Calculated properties

TiTaRu₂Si₄ (space group P2/m)
functional: DFT-PBEsol
remark: doubtful: it includes the strain energy of another functional's geometry
heat of formation: -0.6 eV/atom

Si3C2Ge (space group Cmc21)
functional: GFN1-xTB (tight binding)
remark: doubtful: it relaxed to a cell whose proportions differ from the given one's by over 8%
average volume per atom: 16 Å^3/atom

ordered CdSe₀.₇₅Te₀.₂₅ (space group P3m1), [0001] axis strained uniaxially by -1.5%
functional: bond-order (force field)
remark: without LO-TO splitting
top zone-centre optical mode: 223 1/cm

TaNbO5 (space group Pmm2)
functional: DFT-PBE
calculated band gap: 1.6 eV

Cs₂Cu₂Br₃Cl₃ (space group Fmm2)
functional: hybrid DFT (HSE06)
calculated lowest direct bandgap: 0.266 eV

InGaSe₂Te (space group R3m)
functional: PBE+D3(BJ)
average volume per atom: 25 Å^3/atom

PdPt₃Ni₄Si₈ (space group Pm), under an applied pressure of 20 GPa
functional: RPBE
electronic density of states near the Fermi level (within about 0.4 eV): 0.254 states/eV per atom

orthorhombic CdSnO₃
functional: DFT-PBE
calculated lowest direct bandgap: 0.656 eV
experimental value: band gap = 3.0 eV (powder)

In3Al2As5 (space group R3m), +1% biaxial strain in the (0001) plane
functional: PET-OMAD-S+D3(BJ) (machine-learned potential)
E_strained − E_unstrained: 2.078 meV atom⁻¹
mean biaxial stress (tension positive): 1.265 GPa

LiNi₂Sn (space group Fm-3m)
functional: PET-OMat-S (machine-learned potential)
bulk modulus B: 111 GPa

Pd₂In (space group P6₃/mmc)
functional: DFT (r2SCAN)
calculated density: 10.84 g/cm³
⟨dNN⟩: 2.685 Å
a-axis lattice constant: 4.542 Å
c: 5.619 Å
average distance from the In site to its 3 nearest neighbors: 2.622 Å

PtPdNi₂ (space group Pmmm)
functional: DFT-PBE
electronic density of states near the Fermi level (within about 0.2 eV): 1.509 states/eV per atom
⟨vF⟩: 2.484 10⁵ m/s
spin polarisation near the Fermi level: -65.79 %
largest local spin magnetic moment μ_spin: 0.765 μ_B

hexagonal La₂O₂S, (10-10) plane strained biaxially by +2.4%, remaining dimensions unchanged
functional: DFT-PBEsol
remark: without LO-TO splitting
top zone-centre optical mode: 388 1/cm

Fe₂PtNi (space group Pmmm), (010) in-plane biaxial strain of +0.8%
functional: EAM (force field)
average volume per atom: 12 Å^3/atom

Ta3AlC2 (space group P63/mmc), +1% biaxial strain in the (0001) plane
functional: DFT-PBE
electronic density of states near the Fermi level (within about 0.4 eV): 0.234 states/eV per atom
E_strained − E_unstrained: 4.019 meV atom⁻¹
mean biaxial stress (tension positive): 4.498 GPa

Au₂ZnGeS₄ (space group I-42m)
functional: PBE0
calculated band gap: 1.3 eV

VPtS₄ (space group P-3m1)
functional: DFT (LDA)
magnetization M: 0.2 μB per atom

Ag2PbGeO4 (space group Ama2)
functional: HSE06@PBE
calculated lowest direct bandgap: 2.883 eV

Li2VBiO6 (space group R3), on the lattice of Li2NbBiO6
functional: B3LYP
calculated lowest direct bandgap: 2.767 eV

Hg₂Cd (space group I4/mmm)
functional: DFT-PBE
average volume per atom: 26 Å^3/atom

NbMoN₂ (space group P-3m1)
functional: PET-OMat-S (machine-learned potential)
average volume per atom: 11 Å^3/atom

Zr₃CN₂ (space group Immm), [001] axis strained uniaxially by -1%
functional: DFT-PBE
electronic density of states near the Fermi level (within about 0.2 eV): 0.283 states/eV per atom
E_strained − E_unstrained: 1.466 meV atom⁻¹
stress along the uniaxial loading direction (positive for tension): -3.913 GPa

AuAgGa₂ (space group Fm-3m), under an applied pressure of 12 GPa
functional: DFT-PBE
electronic density of states near the Fermi level (within about 0.2 eV): 0.379 states/eV per atom
⟨vF⟩: 10.66 10⁵ m/s

HfNbGe₂Si₂ (space group C2), [010] axis strained uniaxially by -0.5%
functional: PET-OMat-S (machine-learned potential)
average volume per atom: 16 Å^3/atom